DFT results

According to r²SCAN-L, In₆N₃PAs₂ in P3m1 (ordered P3m1 structure with 17% unlike-atom pairs) (remark: doubtful: it includes the strain energy of another functional's geometry) has a total energy minus that of the P3m1 configuration in which 33% of pairs are unlike of -10.79 meV/atom.

At the HSE06 hybrid DFT level, MgZr₂Pt₄Zn in R3m (ordered R3m structure with 50% unlike-atom pairs) shows a density of states N(E) averaged over approximately EF ± 0.4 eV of 0.425 states/eV per atom.

According to DFT (PBEsol), PbTiGeO₅ in C2/c has a median optical transition energy E_med of 5.798 eV.

According to DFT (PBEsol), ZrRuCoGa in F-43m has an average volume per atom of 14 A^3/atom.

At the DFT (PBEsol) level, RaSr₄O₅ in C2/m shows a formation energy from the elements of -2.7 eV atom⁻¹.

At the HSE06 hybrid DFT level, SrZn₅Bi₄ in P-3m1 (remark: doubtful: it includes the strain energy of another functional's geometry) shows a formation energy from the elements of -0.1 eV atom⁻¹.

At the r2SCAN meta-GGA level, Ta₂WCo₉ in R3m (+0.5% (10-10) biaxial strain) shows a computed band-gap energy of 0.0 eV.

At the DFT-LDA level, WCr₂PtC in P4/mmm (+1% (001) biaxial strain, out-of-plane dimension fixed) shows a density of states N(E) averaged over approximately EF ± 0.4 eV of 0.988 states/eV per atom and a highest spin magnetic moment among all atomic sites of 1.135 μ_B.

At the LAK level, Ag₂Te₂Se in C2/m (-1.5% (001) biaxial strain) shows a density of states N(E) averaged over approximately EF ± 0.2 eV of 0.488 states/eV per atom.

At the optB86b-vdW level, Y₄PdAu₂Zn in R-3m shows a density of states N(E) averaged over approximately EF ± 0.2 eV of 0.611 states/eV per atom.

At the DFT (PBEsol) level, V3Cr3RhGa in R3 shows an average volume per atom of 13 A^3/atom.

At the r2SCAN meta-GGA level, Ni3Ag7 in C2/m shows a calculated density of 10.18 g/cm^3, an average distance from each atom to its closest neighbor of 2.701 Å, an a-axis lattice constant of 14.20 Å, a cell length b of 3.921 Å, a unit cell dimension c of 5.580 Å and a cell angle beta (conventional cell) of 102.1 degrees.

At the HSE06 hybrid DFT level, Ga₃AlN₂As₂ in Pm (-1% (001) biaxial strain) shows a density of states N(E) averaged over approximately EF ± 0.2 eV of 0.012 states/eV per atom.

According to r2SCAN meta-GGA, ZrGe₂SiO₈ in Cmmm has an average volume per atom of 10 A^3/atom.

At the DFT (PBEsol) level, Ag₃CuAl₂ in Amm2 (with the lattice vectors of Ag₃CuIn₂) shows an average distance from each atom to its closest neighbor of 2.798 Å and an average distance from the Al site to its 12 nearest neighbors of 2.917 Å.

According to r2SCAN meta-GGA, FePd₈Cu₂ in C2/m (+1% (001) biaxial strain) has an average volume per atom of 14 A^3/atom.

At the rVV10 level, Co₂Ga₂Se₅ in P-3m1 (P = 1.5 GPa) shows an average volume per atom of 21 A^3/atom.

At the MS2 level, WCrNi in Imma (+2% biaxial strain in the (010) plane) shows a density of states N(E) averaged over approximately EF ± 0.2 eV of 1.101 states/eV per atom.

According to HSE06 hybrid DFT, Cs₃RbRhO₄ in Cm (applied [010]–[100] shear of +1.8%) has a net spin moment of 0.3 μB per atom.

At the r2SCAN meta-GGA level, Al2GeO2 in I4/mmm shows a calculated density of 3.939 g/cm^3, an average distance from each atom to its closest neighbor of 2.141 Å, an a-axis lattice constant of 3.355 Å, a unit cell dimension c of 11.88 Å and an average distance from the Al site to its 4 nearest neighbors of 1.881 Å.

At the MEAM (force field) level, MnFe₅CoNi in Immm (+3% (001) biaxial strain) shows an energy difference ΔE with respect to the unstrained lattice of 9.948 meV/atom and an average in-plane normal stress (+ tensile, − compressive) of 4.648 GPa.

According to r2SCAN meta-GGA, LuNiPb in P6₃mc has a density of states N(E) averaged over approximately EF ± 0.2 eV of 0.706 states/eV per atom.

According to rSCAN, Ca5Au4Ga in P4/mmm (remark: doubtful) has a density of states N(E) averaged over approximately EF ± 0.2 eV of 0.649 states/eV per atom.

At the r2SCAN meta-GGA level, Rh₂CuAl₄ in R-3m shows an average volume per atom of 14 A^3/atom.

According to vdW-DF-cx, Co6Pd2Sn3Sb in Pmm2 (remark: doubtful: it includes the strain energy of another functional's geometry) has a formation energy from the elements of 0.1 eV atom⁻¹.

At the HISS level, C₁₆H₁₁ClO in P1 (uniaxially strained by +2.25% along [010]) (remark: doubtful) shows an electron effective mass of 5.33 mₑ.

At the PET-OMAD-S (machine-learned potential) level, HfPtS₄ in P1 (remark: doubtful: it includes the strain energy of another functional's geometry) shows a formation energy from the elements of -0.9 eV atom⁻¹.

At the SevenNet-l3i5 (machine-learned potential) level, HfZrTi₂V₂Ru₂ in P-4m2 (remark: not the ground state; without LO-TO splitting) shows a highest phonon wavenumber at q = 0 (without LO–TO splitting) of 210 1/cm.

According to HSE12, Rb₂LiScH₆ in Fm-3m has an average volume per atom of 15 A^3/atom.

At the r2SCAN meta-GGA level, BaNbP2 in R-3m shows a formation energy from the elements of -0.9 eV atom⁻¹.

At the DFT (PBEsol) level, LiBGeO₄ in I-4 (-0.5% (110) biaxial strain) shows a low-frequency dielectric constant of 7. In the lab, unstrained LiBGeO4 (I-4) shows a static permittivity of 6.28 (polycrystal, 97% dense, Hakki-Coleman microwave resonator).

According to r²SCANh, In2Se5 in Cc (-3% uniaxial strain along [100]) has a computed min. direct gap of 2.170 eV.